Computed values

BN (Fmm2) (at 4 GPa) was studied in HSE06@PBE, where its calculated bandgap energy equals 4.13 eV. When BN (hexagonal, P63/mmc) at ambient pressure is measured, the band gap is 6.4 eV (approximate). cubic LaH2 ((001)-plane biaxial strain: -1.5%) was studied in DFT (PBEsol), where its calculated bandgap energy equals 0.00 eV. In experiments on unstrained LaH2 (Fm-3m), the band gap is 0 eV (a metal, no gap). Within revPBE, ZnCNi3 (Pm-3m) is found to have a calculated bandgap energy of 0.00 eV. Within r2SCAN meta-GGA, RhIrAl2 (P4/mmm) (same cell size and shape as RhNiAl2) is found to have a calculated bandgap energy of 0.00 eV.